First-principles data

Formula	Space group	expt.	Method	Remark	Volume per atom [A^3/atom]
rock-salt NaF	Fm-3m	volume 12.44 Å³/atom (303 K, diffraction)	DFT-r2SCAN	-	12.1
Ni3RuSi8	Pm-3m	-	PET-OMat-S (machine-learned potential)	-	13.8
WMoS4	P-6m2	-	GFN1-xTB (tight binding)	doubtful: it relaxed to a cell whose proportions differ from the given one's by over 8%	17.3
Ta2W2C3N	Fmm2	-	MACE-MPA-0 (machine-learned potential)	-	10.7